First-principles data

HfO$_{8}$SiTi$_{2}$ in Pmmm was studied in LAK, where its computed smallest direct gap equals 1.768 eV.
Within SevenNet-l3i5 (machine-learned potential), Co$_{2}$NiPt in P4/mmm (remark: without LO-TO splitting) is found to have a highest zone-center phonon of 262 cm-1.
Within PBEsol, a free-standing 2D crystal of GeSc$_{2}$Se$_{2}$Te$_{2}$ is found to have a mean distance to the nearest neighbour of 2.713 Å, a height between the outermost atoms of 10.18 Å, a lattice constant a of 3.889 Å and a mean distance from the Sc site to its 6 nearest neighbours of 2.759 Å.
Within PBEsol, HfMo$_{2}$P$_{6}$Sr in Pma2 (biaxially strained by +1% in the (001) plane) is found to have a longest distance from Sr to its first shell of neighbours of 3.315 Å and a strain normal to the (001) plane of -0.562 %.
Al$_{4}$C$_{2}$Ge in R3m (under an applied pressure of 3 GPa) was studied in PBE (remark: doubtful: the k-mesh, or the interpolation on it, may be too coarse), where its lattice constant a equals 3.198 Å, its lattice constant c equals 33.77 Å, its shortest distance from Al to its first shell of neighbours equals 1.875 Å and its longest distance from Al to its first shell of neighbours equals 2.367 Å.
HfO$_{8}$Ti$_{2}$Zr in I$\bar{4}$m2 was studied in PBE, where its formation energy equals -3.19 eV/atom.
ScAlO$_{3}$ (scandium aluminate) in R3c was studied in PBE, where its computed smallest direct gap equals 4.758 eV.
Within PBE, CoFe$_{2}$MnNi$_{8}$ in P4mm is found to have a formation energy of -0.09 eV/atom.
Within PBE, ordered ZnS$_{0.75}$Se$_{0.25}$ in Pm is found to have an electron effective mass of 0.16 m_e.
Within revPBE, Cd$_{2}$HgS$_{3}$ in I$\bar{4}$m2 is found to have a lowest optical phonon at the zone centre (negative if imaginary) of 32.19 cm⁻¹.
defect chalcopyrite HgGa2Se4 in I-4 (-1% biaxial strain in the (001) plane) was studied in PBE0@PBE, where its computed band gap equals 2.46 eV. As measured, unstrained HgGa2Se4 (I-4) has a band gap of 1.8 eV (powder, 295 K, diffuse reflectance).
Within PBEsol, Al$_{2}$InSb$_{3}$ in P3m1 is found to have a formation energy of -0.09 eV/atom.
ordered Mo$_{0.75}$W$_{0.25}$Si$_{2}$ in Immm (biaxially strained by +1% in the (010) plane) was studied in CHGNet 0.3.0 (machine-learned potential), where its energy relative to the unstrained cell equals 1.335 meV/atom and its mean in-plane stress, positive in tension equals 1.669 GPa.
Within PBEsol, Ga3AlAs4 in Pm (+2% biaxial strain in the (001) plane) is found to have a computed band gap of 0.50 eV. In the lab, Ga0.75Al0.25As (alloy, F-43m) shows a band gap of 1.81 eV (film, 300 K, direct, reflectivity).
Within PBEsol, HfN$_{5}$Nb$_{2}$Ta$_{2}$ in I4mm (remark: without LO-TO splitting) is found to have a highest zone-center phonon of 618 cm-1.
Within PBEsol, Na2Mn3VO8 in R-3m is found to have a volume of 10.7 Å³/atom.
IrTe2 in P-3m1 was studied in r2SCAN+rVV10 (remark: doubtful: it includes the strain energy of another functional's geometry), where its energy relative to the pyrite structure equals -35.81 meV/atom.
Within optB88-vdW, a sheet of ZrSe2 is found to have a lowest optical phonon at the zone centre (negative if imaginary) of 92.32 cm⁻¹.
Within PBE, Fe$_{3}$Ni$_{6}$P$_{5}$Tb in P6$_{3}$/mmc is found to have a lattice constant a of 6.739 Å and a lattice constant c of 9.666 Å.
Within PBE, ordered Sn$_{0.125}$Si$_{0.875}$C in P3m1 is found to have a computed smallest direct gap of 2.430 eV.
cinnabar mercuric telluride in P3$_{1}$21 was studied in PET-MAD-S 1.6 (machine-learned potential), where its volume equals 33.3 Å³/atom. When HgTe (F-43m) is measured, the volume is 33.85 Å³/atom (diffraction).
YAlO$_{3}$ (yttrium orthoaluminate) in R32 was studied in r²SCAN, where its volume equals 11.4 Å³/atom. Experiment gives YAlO3 (P63/mmc) a volume of 12.34 Å³/atom (diffraction).
Cr$_{2}$Ta in P6$_{3}$/mmc (under an applied pressure of 15 GPa) was studied in PBEsol, where its change in volume equals -5.042 %.
Within PET-OMAD-S (machine-learned potential), As$_{2}$I$_{2}$NbSb in Imm2 is found to have a formation energy of -0.18 eV/atom.
Within GW (G₀W₀@LDA), Cu$_{4}$OS in P$\bar{4}$3m (+1% [111] uniaxial strain) is found to have a computed smallest direct gap of 1.734 eV.
Within LDA, LaYTe6 in Amm2 (-1% biaxial strain in the (001) plane) is found to have a density of states within about 0.2 eV of the Fermi level of 0.248 states/eV per atom, an energy relative to the unstrained cell of 2.634 meV/atom and a mean in-plane stress, positive in tension of -1.638 GPa.
Within PBEsol, Al$_{4}$CoCu$_{2}$Pt in Cmmm (biaxially strained by -2% in the (100) plane) is found to have a magnetic moment of 0.04 μB/atom.
LiO$_{6}$OsSn$_{2}$ in Fm$\bar{3}$m was studied in PBE, where its volume equals 12.3 Å³/atom.
AlGa$_{2}$LuO$_{6}$ in Cm was studied in MACE-MPA-0 (machine-learned potential) (remark: doubtful; without LO-TO splitting), where its highest zone-center phonon equals 736 cm-1.
Al$_{3}$As$_{6}$Ga$_{4}$P in I$\bar{4}$m2 was studied in PBEsol, where its volume equals 22.4 Å³/atom.
GeIn$_{2}$O$_{7}$Si in Cm (biaxially strained by +2.4% in the (010) plane) was studied in SCAN, where its electron effective mass equals 0.29 m_e.
Al$_{3}$NP$_{2}$ in I$\bar{4}$m2 was studied in PBE, where its volume equals 16.8 Å³/atom.